Computed values

| formula | symmetry | system | functional | remark | result | expt. |
|---|---|---|---|---|---|---|
| tetragonal BaLa$_2$MnS$_5$ | I4/mcm | - | optB88-vdW | not the ground state | theoretical largest eigenvalue gap in the neighborhood of the Fermi level 0.244 eV; theoretical occupied-unoccupied gap 0.244 eV | - |
| trigonal Ca$_2$MgS$_3$ | P$\bar{3}$m1 | Zn substituting for Mg, 1 in 4 | HSE | - | theoretical largest eigenvalue gap in the neighborhood of the Fermi level 3.571 eV; theoretical occupied-unoccupied gap 3.571 eV | - |
| Cs2NbSBr5 | I4mm | neutral Br-on-S antisite, 36-atom cell | HSE | doubtful | theoretical largest eigenvalue gap in the neighborhood of the Fermi level 1.377 eV | - |
| Sr2Mn2OSe2F2 | I4/mmm | Bi substituting for Se, 1 in 8 | B1WC | - | theoretical largest eigenvalue gap in the neighborhood of the Fermi level 1.559 eV; theoretical occupied-unoccupied gap 0.000 eV | - |
| tetragonal BeCd$_2$SeTe$_2$ | I$\bar{4}$m2 | - | r²SCAN | - | theoretical largest eigenvalue gap in the neighborhood of the Fermi level 1.421 eV; theoretical occupied-unoccupied gap 1.421 eV | - |
| cubic CdCl$_3$Fr | Pm$\bar{3}$m | neutral Cd vacancy defect, 40-atom cell | HSE | doubtful: the moment doesn't fit the electron count, so bands are partly filled on this k-mesh | theoretical largest eigenvalue gap in the neighborhood of the Fermi level 3.566 eV; theoretical occupied-unoccupied gap 0.000 eV; net spin magnetic moment per cell 0.750 Bohr magnetons; largest local magnetic moment (spin contribution) 0.050 Bohr magnetons | - |
| hexagonal LiNbO$_2$ | P6$_3$/mmc | Ca substituting for Nb, 1 in 8 | HSE | - | theoretical largest eigenvalue gap in the neighborhood of the Fermi level 0.531 eV; theoretical occupied-unoccupied gap 0.531 eV; net spin magnetic moment per cell 3 Bohr magnetons; largest local magnetic moment (spin contribution) 0.440 Bohr magnetons | - |
| SrTiF5 | C2/c | - | HSE | - | theoretical largest eigenvalue gap in the neighborhood of the Fermi level 4.129 eV; theoretical occupied-unoccupied gap 3.421 eV; largest local magnetic moment (spin contribution) 0.764 Bohr magnetons | - |
| rhombohedral LuO$_2$Sc | R$\bar{3}$m | - | r²SCAN | - | theoretical largest eigenvalue gap in the neighborhood of the Fermi level 0.238 eV | - |
| Cs3MnH5 | I4/mcm | neutral Mn vacancy, 36-atom cell | r²SCAN | doubtful: the moment doesn't fit the electron count, so bands are partly filled on this k-mesh | theoretical largest eigenvalue gap in the neighborhood of the Fermi level 0.988 eV; theoretical occupied-unoccupied gap 0.000 eV | - |
| orthorhombic AlLuO$_3$ | Imma | neutral O vacancy defect (3-fold site), 40-atom cell | WC | - | theoretical largest eigenvalue gap in the neighborhood of the Fermi level 2.594 eV; theoretical occupied-unoccupied gap 1.733 eV | - |
| SnP2O6F2 | P-3 | - | HSE06+D3(BJ) | - | theoretical largest eigenvalue gap in the neighborhood of the Fermi level 6.635 eV; theoretical occupied-unoccupied gap 6.635 eV | - |
| Li3TaSSe3 | R3m | - | DD-r2SCANH | - | theoretical largest eigenvalue gap in the neighborhood of the Fermi level 4.991 eV; theoretical occupied-unoccupied gap 4.991 eV | - |
| Lu2Si2O7 | P21/m | neutral O vacancy (site 1 of 5), 44-atom cell | HSE | - | theoretical largest eigenvalue gap in the neighborhood of the Fermi level 4.745 eV; theoretical occupied-unoccupied gap 4.745 eV | undoped Lu2Si2O7 (C2/m): optical gap 7.15 eV (10 K, exciton peak in synchrotron VUV luminescence excitation) |
| trigonal Fe$_2$HfO$_9$Sr$_3$ | P$\bar{3}$m1 | neutral Fe vacancy defect, 45-atom cell | PBE0 | doubtful | theoretical largest eigenvalue gap in the neighborhood of the Fermi level 0.461 eV; theoretical occupied-unoccupied gap 0.000 eV | - |
| perovskite CaO$_3$Sn | - | Fe substituting for Sn, 1 in 8 | r2SCAN+rVV10 | - | theoretical largest eigenvalue gap in the neighborhood of the Fermi level 0.967 eV; theoretical occupied-unoccupied gap 0.461 eV | undoped CaO3Sn (Pnma): band gap 4.6 eV (powder, diffuse reflectance) |
| Ti2Fe3As2 | R3m | - | DD-r2SCANH | - | theoretical largest eigenvalue gap in the neighborhood of the Fermi level 1.213 eV; theoretical occupied-unoccupied gap 1.213 eV | - |
| orthorhombic Cl$_2$I$_2$Nb | Immm | neutral I vacancy defect (site 2 of 2), 40-atom cell | r2SCAN+D3(BJ) | - | theoretical largest eigenvalue gap in the neighborhood of the Fermi level 1.025 eV; theoretical occupied-unoccupied gap 0.000 eV | - |
| monoclinic Ba$_2$Cu$_2$SSe$_2$ | C2/m | neutral antisite S on the Se sublattice, 28-atom cell | TASK | - | theoretical largest eigenvalue gap in the neighborhood of the Fermi level 1.951 eV; theoretical occupied-unoccupied gap 1.951 eV | - |
| triclinic K$_2$PbSSe | P$\bar{1}$ | neutral antisite S on the Se sublattice, 30-atom cell | HSE | - | theoretical largest eigenvalue gap in the neighborhood of the Fermi level 1.750 eV; theoretical occupied-unoccupied gap 1.750 eV | - |
| K2CdSn | Cmcm | neutral Sn interstitial, 32-atom cell | HSE12s | doubtful | theoretical largest eigenvalue gap in the neighborhood of the Fermi level 0.213 eV; theoretical occupied-unoccupied gap 0.213 eV | - |
| trigonal O$_8$P$_2$SnSr | P$\bar{3}$ | neutral O vacancy defect (2-fold site), 36-atom cell | HSE | - | theoretical largest eigenvalue gap in the neighborhood of the Fermi level 5.365 eV; theoretical occupied-unoccupied gap 5.365 eV | undoped O8P2SnSr (phase not stated): optical gap 3.76 eV (UV absorption edge, UV-Vis absorption) |
| YInSe3 | R-3 | neutral Se vacancy, 30-atom cell | HSE | - | theoretical largest eigenvalue gap in the neighborhood of the Fermi level 1.697 eV; theoretical occupied-unoccupied gap 1.697 eV | - |
| HfZrS2Se2 | P2/m | - | GGA-PBEsol | - | theoretical largest eigenvalue gap in the neighborhood of the Fermi level 0.391 eV; theoretical occupied-unoccupied gap 0.391 eV | - |